Calculations on Y₂Pt₂In intermetallic in P4/mbm, no. 127 with r2SCAN meta-GGA yield a volume of 22.0 Å³/atom.
Calculations on MgTiSb₂O₆ in R3, no. 146 with r²SCAN+rVV10 yield a volume of 15.0 Å³/atom.
With r²SCAN+D4, we obtain for As₂Te₂Se in R3m, no. 160 a volume of 26.4 Å³/atom.
Calculations on KOs₂O₅(OH) in C2, no. 5 with r²SCAN+rVV10 yield a volume of 13.3 Å³/atom.
When V2O5 (Pmmn) is measured, the volume is 12.80 Å³/atom (292 K, diffraction). Calculations on V₂O₅ (vanadium oxide) in Fdd2, no. 43 with r2SCAN meta-GGA yield a volume of 19.9 Å³/atom.
Calculations on lanarkite-type Pb₂O(SeO₄) with DFT (PBE) yield a volume of 17.6 Å³/atom.
Calculations on Na₂SnS₃ (sodium tin sulfide) in C2/m, no. 12 with DFT (PBEsol) yield a volume of 21.1 Å³/atom.
Measurements on LiZnP (F-43m) find a volume of 16.08 Å³/atom (diffraction). With r2SCAN meta-GGA, we obtain for LiZnP (lithium zinc phosphide) in R3m, no. 160 a volume of 15.0 Å³/atom.
Calculations on Lu₃In intermetallic in Pm3̄m, no. 221 with r2SCAN meta-GGA yield a volume of 26.2 Å³/atom.
With r2SCAN meta-GGA, we obtain for Ti2VB6 in P6/mmm a volume of 8.2 Å³/atom.
With r²SCAN+U, we obtain for ZnFe₂TcO₆ (zinc iron technetium oxide) in R3, no. 146 a volume of 10.5 Å³/atom.
Calculations on AgCrF₅ (silver chromium fluoride) in P2/m, no. 10 with r²SCAN+U yield a volume of 14.1 Å³/atom.